Calculated properties

With DFT (PBE), we obtain for tetragonal rutile tin dioxide a volume of 12.6 Å³/atom. As measured, it has a volume of 11.97 Å³/atom (diffraction).
Calculations on bridgmanite (MgSiO3) (space group Pnma) with DFT (PBEsol) yield a formation energy of -2.79 eV/atom. Measurements on it find a formation enthalpy of -1450 kJ/mol, or -3.0056 eV/atom (perovskite, 298 K).
Calculations on AuAg2Bi2 (space group Cmce) (+1.2% biaxial strain in the (100) plane) with RPBE (remark: doubtful) yield a density of states within about 0.2 eV of the Fermi level of 0.427 states/eV per atom.
Calculations on NbScCa₂O₆ (space group Pmm2) with DFT (PBEsol) (remark: doubtful) yield a mean electron effective mass of 0.96 m_e.
With DFT (r2SCAN), we obtain for anatase hafnium oxide (space group I4₁/amd) a calculated smallest direct gap of 5.306 eV. Measurements on HfO2 (monoclinic, P21/c) find a smallest direct gap of 5.61 eV (powder, 300 K, diffuse reflectance).
Calculations on NbW3S5Se3 (space group Pm) (+1.5% biaxial strain in the (001) plane) with PBE+D3(BJ) yield an energy relative to the unstrained cell of 6.057 meV/atom and a mean in-plane stress, positive in tension of 3.595 GPa.
Calculations on Ga₂BaAs₂ (space group P2₁/c) with PBE+D3(BJ) yield a calculated band gap of 1.18 eV.
Calculations on NbLaBa₂O₆ (space group C2/m) (-0.8% biaxial strain in the (010) plane) with DFT (PBEsol) yield a calculated smallest direct gap of 3.248 eV.